First-principles data

Compound  Symmetry  Theory  Calculated band-gap energy [eV]  lab value
triclinic Ag2CdZn3Ga2S8  P1, #1  r²SCANh  2.67  -
monoclinic CuGaTeS  Cc, #9  r²SCANh  1.60  -
orthorhombic perovskite strontium tin oxide  Pnma, #62  DD-RSH-CAM with spin-orbit coupling  4.85  band gap = 4.1 eV
monoclinic Cu2ZnSiSeS3  Cm, #8  r²SCAN+rVV10  1.46  -
rhombohedral RaZn(CO3)2  R-3, #148  r2SCAN  3.91  -
tetragonal TlCu7In8S16  I-4, #82  r²SCANh  0.56  -
CdIn2GeN4  I-42m  r²SCANh  1.08  -
KVN2  Pbca  r2SCAN  1.14  -